Calculated properties

According to r2SCAN, trigonal Zr$_2$Si$_3$C$_3$Sn$_2$ (space group P3m1) (at 2 GPa) has a DOS within ~0.2 eV of E$_F$ of 0.491 states/eV per atom. At the PBEsol level, Zr2MoN3 (space group P-3m1) (-2% biaxial strain in the (0001) plane) shows a DOS within ~0.2 eV of E$_F$ of 0.452 states/eV per atom, a total energy per atom referenced to zero strain of 9.906 meV atom⁻¹ and an average in-plane normal stress (+ tensile, − compressive) of -7.330 GPa. At the PBE+SOC level, trigonal TaWC$_2$ (space group P-3m1) shows a DOS within ~0.2 eV of E$_F$ of 0.482 states/eV per atom and a ⟨v$_F$⟩ of 4.294 10⁵ m/s. At the PBE level, SrNi2Ge2 (space group I4/mmm) (+3% uniaxial strain along [001]) shows a DOS within ~0.2 eV of E$_F$ of 0.643 states/eV per atom, a total energy per atom referenced to zero strain of 2.816 meV atom⁻¹ and a uniaxial normal stress (compression negative) of 1.606 GPa. According to PBE, tetragonal copper monoxide (CuO) (space group P4$_2$/mmc) (uniaxial [001] strain of +2.4%) has a DOS within ~0.2 eV of E$_F$ of 0.567 states/eV per atom, a ⟨v$_F$⟩ of 2.927 10⁵ m/s, a total energy per atom referenced to zero strain of 4.344 meV atom⁻¹ and a uniaxial normal stress (compression negative) of 5.282 GPa. According to PBEsol, cubic Laves phase LaAl2 (space group Fd-3m) has a DOS within ~0.2 eV of E$_F$ of 0.629 states/eV per atom. According to PBEsol, trigonal GeHfCSn (space group P3m1) has a DOS within ~0.2 eV of E$_F$ of 0.488 states/eV per atom and a ⟨v$_F$⟩ of 3.707 10⁵ m/s. At the r2SCAN level, hexagonal InBSi (space group P6$_3$/mmc) shows a DOS within ~0.2 eV of E$_F$ of 0.226 states/eV per atom. At the LDA level, Sc2Ta2GaAs (space group F222) (+1.6% biaxial strain in the (010) plane) (remark: doubtful) shows a DOS within ~0.2 eV of E$_F$ of 0.422 states/eV per atom. At the AM05 level, monoclinic Nb$_4$AlN$_5$ (space group C2/m) ((100) biaxial strain, ε = -3%) shows a DOS within ~0.2 eV of E$_F$ of 0.328 states/eV per atom. According to MS2, orthorhombic LaPt$_2$GeSi (space group Pmm2) has a DOS within ~0.2 eV of E$_F$ of 0.516 states/eV per atom. At the r2SCAN level, rhombohedral NiPt (space group R-3m) (uniaxial [0001] strain of +2.4%) shows a DOS within ~0.2 eV of E$_F$ of 0.643 states/eV per atom, a ⟨v$_F$⟩ of 5.489 10⁵ m/s, a spin polarization around the Fermi energy of -45.85 % and a maximum local spin moment of 0.966 μ_B. As measured, unstrained Ni0.5Pt0.5 (alloy, Fm-3m) has an ordered moment of 0.28 μB (for Ni, magnetic diffuse neutron scattering). At the PBEsol level, NbWSe4 (space group P-6m2) shows a DOS within ~0.2 eV of E$_F$ of 0.460 states/eV per atom. At the PBE level, hexagonal columbium carbide (NbC) (space group P6$_3$/mmc) shows a DOS within ~0.2 eV of E$_F$ of 0.477 states/eV per atom and a ⟨v$_F$⟩ of 4.437 10⁵ m/s. According to r2SCAN, monoclinic NbMo$_3$N$_4$ (space group P2/m) (-1.5% strain along the [001] axis, no transverse cell relaxation) has a DOS within ~0.2 eV of E$_F$ of 0.455 states/eV per atom, a total energy per atom referenced to zero strain of 6.042 meV atom⁻¹ and a uniaxial normal stress (compression negative) of -12.62 GPa. At the PBEsol level, LaIrSi3 (space group I4mm) (-2% biaxial strain in the (001) plane) shows a DOS within ~0.2 eV of E$_F$ of 0.309 states/eV per atom, a total energy per atom referenced to zero strain of 10.61 meV atom⁻¹ and an average in-plane normal stress (+ tensile, − compressive) of -4.932 GPa. According to PBE, orthorhombic IrPdSi$_2$ (space group Pmm2) has a DOS within ~0.2 eV of E$_F$ of 0.310 states/eV per atom, a ⟨v$_F$⟩ of 5.367 10⁵ m/s, an isotropic shear modulus μ (Hill approximation) of 77.61 GPa, a VRH Young's modulus of 205.1 GPa, a Poisson's ratio from the Hill-averaged bulk and shear moduli of 0.321 and an isotropic aggregate V$_P$ of 5.311 km/s. At the LAK level, orthorhombic Zr$_3$V$_2$N$_5$ (space group Immm) shows a DOS within ~0.2 eV of E$_F$ of 0.370 states/eV per atom, a spin polarization around the Fermi energy of 45.28 % and a maximum local spin moment of 2.088 μ_B. According to AM05, tetragonal PdCoGeSi (space group P4mm) has a DOS within ~0.2 eV of E$_F$ of 0.542 states/eV per atom, a ⟨v$_F$⟩ of 3.294 10⁵ m/s and a maximum local spin moment of 0.101 μ_B. At the PBE level, a two-dimensional crystal of In$_2$STe$_2$ shows a DOS within ~0.2 eV of E$_F$ of 0.308 states/eV per atom. At the RPBE level, InGaP2 (space group R-3m) shows a DOS within ~0.2 eV of E$_F$ of 0.525 states/eV per atom and a ⟨v$_F$⟩ of 6.859 10⁵ m/s. According to PBE, Ni2SeO (space group P4/mmm) (at 7.5 GPa) has a DOS within ~0.2 eV of E$_F$ of 0.811 states/eV per atom, a ⟨v$_F$⟩ of 4.472 10⁵ m/s, a spin polarization around the Fermi energy of -15.33 % and a maximum local spin moment of 0.804 μ_B. At the PBEsol level, tetragonal CoNiSi$_2$ (space group P4/mmm) (-3.6% biaxial strain in (100), no Poisson relaxation) shows a DOS within ~0.2 eV of E$_F$ of 0.457 states/eV per atom, a total energy per atom referenced to zero strain of 42.90 meV atom⁻¹ and an average in-plane normal stress (+ tensile, − compressive) of -19.57 GPa. At the PBEsol level, PbSi3C (space group C2/m) (remark: doubtful) shows a DOS within ~0.2 eV of E$_F$ of 0.222 states/eV per atom. At the r2SCAN+D3(BJ) level, hexagonal carborundum (SiC) (space group P-6m2) shows a DOS within ~0.2 eV of E$_F$ of 0.257 states/eV per atom, a ⟨v$_F$⟩ of 11.44 10⁵ m/s and an energy difference ΔE with respect to the Imm2 phase of 692.7 meV atom⁻¹. According to LDA, orthorhombic AgAuSn$_8$ (space group C222) has a DOS within ~0.2 eV of E$_F$ of 0.464 states/eV per atom. At the PBEsol level, tetragonal MgY$_2$Ge$_2$ (space group P4/mbm) ((100) biaxial strain, ε = +1.5%) shows a DOS within ~0.2 eV of E$_F$ of 0.309 states/eV per atom, a total energy per atom referenced to zero strain of 4.516 meV atom⁻¹ and an average in-plane normal stress (+ tensile, − compressive) of 2.219 GPa. According to PBEsol, trigonal Sn$_2$SSe$_2$Te (space group P3m1) has a DOS within ~0.2 eV of E$_F$ of 0.465 states/eV per atom. According to LDA, orthorhombic nickel monosilicide (NiSi) (space group Pmmn) has a DOS within ~0.2 eV of E$_F$ of 0.262 states/eV per atom and a ⟨v$_F$⟩ of 5.871 10⁵ m/s. At the PBEsol level, TaVC2 (space group R-3m) shows a DOS within ~0.2 eV of E$_F$ of 0.398 states/eV per atom, a ⟨v$_F$⟩ of 5.013 10⁵ m/s, a direction-averaged ω$_p$ of 5.363 eV, a free-carrier plasma energy in the ab plane of 5.561 eV, an unscreened plasma frequency along c of 4.942 eV and a mean ρ$_0$ × λ over crystal directions of 9.373 10⁻¹⁶ Ω m². At the r2SCAN level, a two-dimensional crystal of IrAsI shows a DOS within ~0.2 eV of E$_F$ of 0.748 states/eV per atom. At the PBEsol level, TiMoS2Se2 (space group P3m1) (on the lattice of WMoS2Se2) shows a DOS within ~0.2 eV of E$_F$ of 0.271 states/eV per atom.